Simulation summary

We ran rVV10 on chalcopyrite AgAlTe$_{2}$ and found that its lattice constant a is 6.445 Å and its lattice constant c is 12.248 Å. Measurements on it find a = 6.3 Å (chalcopyrite, 300 K). When intermetallic Zr$_{2}$Ga (space group I4/mcm) is calculated with DFT-PBEsol, the lattice constant a is 6.631 Å and the lattice constant c is 5.381 Å. When it is measured, a = 6.712, c = 5.443 Å (CuAl2 type). We ran r²SCAN0 on D022 VNi$_{3}$ and found that its lattice constant a is 3.493 Å and its lattice constant c is 7.155 Å. In experiments on VNi3 (I4/mmm), a = 3.543, c = 7.221 Å. We ran DFT (LDA) on Ba3Sr2Ti5O15 (space group C2/m) and found that its lattice constant a is 16.549 Å, its lattice constant b is 5.521 Å, its lattice constant c is 6.763 Å and its cell angle β is 105.80 degrees. We ran revPBE+D3 on Sm2Ti2O5S2 (space group I4/mmm) and found that its lattice constant a is 3.808 Å and its lattice constant c is 22.988 Å. In the lab, it shows a = 3.819, c = 22.964 Å (diffraction). When YB$_{4}$ (yttrium boride) (space group P4/mbm) is calculated with BEEF-vdW, the lattice constant a is 7.102 Å and the lattice constant c is 4.019 Å. Experimentally, YB4 (P4/mbm) has a = 7.12, c = 4.04 Å (UB4 type). We ran HSE06+D3 on LuNiSi$_{3}$ (lutetium nickel silicide) (space group Cmmm) and found that its lattice constant a is 3.820 Å, its lattice constant b is 20.559 Å and its lattice constant c is 3.814 Å. We ran DFT-PBE on rock-salt PbSe (space group Fm-3m) and found that its lattice constant a is 6.215 Å. In the lab, it shows a = 6.14 Å (cubic). We ran BLYP on BaHo$_{2}$CuO$_{5}$ (barium holmium copper oxide) (space group Pnma) and found that its lattice constant a is 12.322 Å, its lattice constant b is 5.743 Å and its lattice constant c is 7.344 Å. Measurements on it find a = 12.182, b = 5.663, c = 7.134 Å (diffraction, on the paper's own axes). When rutile GeO$_{2}$ is calculated with DFT-PBEsol, the lattice constant a is 4.428 Å and the lattice constant c is 2.884 Å. In experiments on it, a = 4.39, c = 2.86 Å (rutile). When SmK<sub>3</sub>As<sub>2</sub>S<sub>8</sub> (space group #15) is calculated with DFT (LDA), the lattice constant a is 10.122 Å, the lattice constant b is 18.259 Å, the lattice constant c is 8.563 Å and the cell angle β is 116.41 degrees. When wulfenite (PbMoO$_{4}$) is calculated with HSE06+D3 (remark: D3 may have made this false), the lattice constant a is 5.410 Å and the lattice constant c is 11.978 Å. As measured, PbMoO4 (I41/a) has a = 5.421, c = 12.104 Å (scheelite type). We ran DFT-HSE06 on Bi$_{4}$GeTe$_{7}$ (space group P$\bar{3}$m1) and found that its lattice constant a is 4.356 Å and its lattice constant c is 25.334 Å. In the lab, it shows a = 4.353, c = 23.939 Å (300 K, powder XRD). When bcc Mo is calculated with DFT (LDA), the lattice constant a is 3.111 Å. Measurements on it find a = 3.15 Å. We ran revTPSS on monoclinic Cu$_{2}$GeS$_{3}$ (space group Cc) and found that its lattice constant a is 6.427 Å, its lattice constant b is 11.233 Å, its lattice constant c is 6.458 Å and its cell angle β is 108.99 degrees. As measured, Cu2GeS3 (Cc) has a = 6.449, b = 11.319, c = 6.428 Å (on the paper's own axes). We ran PBE+D3 on Al<sub>3</sub>Pd<sub>2</sub>Sm (space group #191) and found that its lattice constant a is 5.373 Å and its lattice constant c is 4.192 Å. In the lab, Al3Pd2Sm (P6/mmm) shows a = 5.413, c = 4.2 Å (diffraction). When α-Ca is calculated with DFT-PBEsol, the lattice constant a is 5.455 Å. In the lab, Ca (Fm-3m) shows a = 5.57 Å (fcc, 298 K). We ran revPBE+D3 on cubic Cs$_{2}$SnBr$_{6}$ and found that its lattice constant a is 10.985 Å. Experimentally, Cs2SnBr6 (Fm-3m) has a = 10.77 Å (K2PtCl6 type). When MgTa2O6 (space group P42/mnm) is calculated with HSE06+D3, the lattice constant a is 4.689 Å and the lattice constant c is 9.139 Å. Measurements on it find a = 4.719, c = 9.213 Å (polycrystal, X-ray diffraction). We ran PBE+D3 on CeNiC$_{2}$ (cerium nickel carbide) (space group Amm2) and found that its lattice constant a is 3.779 Å, its lattice constant b is 4.512 Å and its lattice constant c is 5.958 Å. Measurements on it find a = 3.876, b = 4.548, c = 6.161 Å (orthorhombic CeNiC2 type, 300 K, neutron powder diffraction, on the paper's own axes). We ran revPBE+D3 on phenacite-type Li$_{2}$MoO$_{4}$ and found that its lattice constant a is 14.323 Å and its lattice constant c is 9.569 Å. In experiments on it, a = 14.24 Å. We ran r²SCAN+rVV10 on orthorhombic CuGeO$_{3}$ and found that its lattice constant a is 8.230 Å, its lattice constant b is 2.947 Å and its lattice constant c is 4.819 Å. Measurements on it find a = 4.81, b = 8.47, c = 2.941 Å (orthorhombic uniform (undistorted) phase, 300 K, Pbmm setting, diffraction, on the paper's own axes). We ran DFT-r2SCAN on chalcopyrite CdSnAs$_{2}$ and found that its lattice constant a is 6.142 Å and its lattice constant c is 12.030 Å. When it is measured, a = 6.092 Å (chalcopyrite, X-ray diffraction). We ran BEEF-vdW on KInS$_{2}$ (potassium indium sulfide) (space group C2/c) and found that its lattice constant a is 11.237 Å, its lattice constant b is 11.238 Å, its lattice constant c is 15.327 Å and its cell angle β is 100.69 degrees.